Calculated properties

[PET-MAD-S 1.6 (machine-learned potential)] SiGe (P63/mmc): shear modulus (Hill average) = 32.68 GPa, Young's modulus (Hill average) = 86.79 GPa, energy relative to the P3m1 structure = 471.5 meV/atom
[PBEsol] MgZnSSe (P3m1), +3% biaxial strain in the (0001) plane, other dimensions held: theoretical band gap = 1.39 eV
[PBE] PbSnSTe (R3m, rhombohedral), at a pressure of 2 GPa: lattice constant a = 4.332 Å, lattice constant c = 21.17 Å, density = 7.030 g/cm³, mean distance to the nearest neighbour = 2.993 Å, shortest distance from Sn to its first shell of neighbours = 2.923 Å, longest distance from Sn to its first shell of neighbours = 3.134 Å
[r2SCAN] Ag2InSn (P-6m2, hexagonal), uniaxial [0001] strain of +1.5%: theoretical band gap = 0.00 eV
[PBEsol] GeSi2 (C2/m, monoclinic), (001) in-plane biaxial strain of +3%: lattice constant a = 13.31 Å, lattice constant b = 4.025 Å, lattice constant c = 5.428 Å, density = 3.263 g/cm³, mean distance to the nearest neighbour = 2.396 Å, shortest distance from Ge to its first shell of neighbours = 2.425 Å
[r2SCAN] MoZrS4 (Cmmm): volume = 21.0 Å³/atom
[PET-OMat-S (machine-learned potential)] Ti3WNi2Al6 (P2/m) (remark: without LO-TO splitting): top optical phonon = 375 cm-1
[PBE] CsCl-type AgZn: bulk modulus = 93 GPa
[PET-OMat-S (machine-learned potential)] K6S2HCl (C2, monoclinic): lowest optical phonon at the zone centre (negative if imaginary) = -56.65 cm⁻¹
[r2SCAN+D3(BJ)-ATM] SrCaZrTiO6 (P-42c, tetragonal) (remark: doubtful): mean electron mass = 1.26 m_e
[PBE] CuPt-ordered GaAlAs2, uniaxial [0001] strain of -2.25%, laterally clamped: energy relative to the unstrained cell = 5.445 meV/atom, uniaxial stress, positive in tension = -3.111 GPa
[PBE+D3(BJ)] PbSnO2 (P4/nmm, tetragonal), (001) in-plane biaxial strain of +0.8%: strain normal to the (001) plane = -0.854 %
[LDA] GeSn4C5 (R3m, rhombohedral): energy of formation = 1.05 eV/atom
[PBE+D3(BJ)] Ga4Se3S (P3m1, trigonal): volume = 23.6 Å³/atom
[PBEsol] Sr2SnZrO6 (I4/m, tetragonal): density = 5.914 g/cm³, mean distance to the nearest neighbour = 2.169 Å, lattice constant a = 5.720 Å, lattice constant c = 8.258 Å, mean distance from the Sn site to its 6 nearest neighbours = 2.061 Å
[GW (G0W0@PBE)] tetragonal PbTiO3 (P4mm), +1.5% uniaxial strain along [110]: theoretical smallest direct gap = 4.545 eV
[PBE] beta-Ga2O3 (C2/m), +1% biaxial strain in the (001) plane: energy relative to the unstrained cell = 1.957 meV/atom, mean in-plane stress, positive in tension = 3.118 GPa
[PBE] rhombohedral Sb (remark: doubtful): density of states within about 0.2 eV of the Fermi level = 0.087 states/eV per atom
[PBEsol] SnGe2Si3N8 (Pm): theoretical band gap = 2.53 eV
[PBEsol] Ti2MnIr (P4/mmm, tetragonal) (remark: doubtful): density of states within about 0.2 eV of the Fermi level = 0.212 states/eV per atom
[HSE06@PBE] WMoSe4 (P-3m1, trigonal), (0001) in-plane biaxial strain of +3%, no out-of-plane cell relaxation: theoretical smallest direct gap = 1.610 eV; vs observed: unstrained WMoSe4 (alloy, P63/mmc): smallest direct gap = 1.56 eV (optical absorption at room temperature)
[HSE06] cubic SrTiO3, (001) in-plane biaxial strain of -0.8%: theoretical band gap = 3.24 eV; vs observed: unstrained SrTiO3 (perovskite, Pm-3m): band gap = 3.25 eV (ellipsometry)
[r2SCAN] ZrPdNi2Si4 (Pm, monoclinic), (001) in-plane biaxial strain of +4.5%: theoretical band gap = 0.00 eV
[PBEsol] HfVO4 (P2_1/c, monoclinic) (remark: doubtful): density of states within about 0.4 eV of the Fermi level = 0.420 states/eV per atom, spin polarisation near the Fermi level = 95.67 %
[optB88-vdW] TiMoTe4, sheet, on the lattice of WMoTe4: work function = 5.01 eV
[PET-OMat-S (machine-learned potential)] ZrO2 (P4_2/nmc, tetragonal), uniaxial [110] strain of +2%, laterally clamped: energy relative to the unstrained cell = 5.933 meV/atom, uniaxial stress, positive in tension = 8.115 GPa
[PBE+rVV10L] TiSi (Cmmm, orthorhombic): lowest optical phonon at the zone centre (negative if imaginary) = 130.6 cm⁻¹
[PBE] FeCoB2 (P2_1/m, monoclinic), uniaxial [100] strain of +1%: lattice constant a = 3.999 Å, lattice constant b = 3.000 Å, lattice constant c = 5.254 Å, density = 7.187 g/cm³, mean distance to the nearest neighbour = 1.961 Å, shortest distance from B to its first shell of neighbours = 1.808 Å
[MACE-MPA-0 (machine-learned potential)] Cu2InAlO4 (P2/m): shear modulus (Hill average) = 52.21 GPa, Young's modulus (Hill average) = 139.2 GPa, Poisson's ratio (Hill average) = 0.333, longitudinal speed of sound in a polycrystal = 6.085 km/s, transverse speed of sound in a polycrystal = 3.045 km/s, elastic Debye temperature = 440.9 K
[PBEsol] GeSi3O8 (C2, monoclinic): shortest distance from O to its first shell of neighbours = 1.630 Å, longest distance from O to its first shell of neighbours = 1.761 Å
[PBEsol] Cs2O6IBr (Cm, monoclinic), (001) in-plane biaxial strain of -2%: static permittivity = 6.7
[PBE] Ti8C5 (R-3m, rhombohedral): volume = 12.4 Å³/atom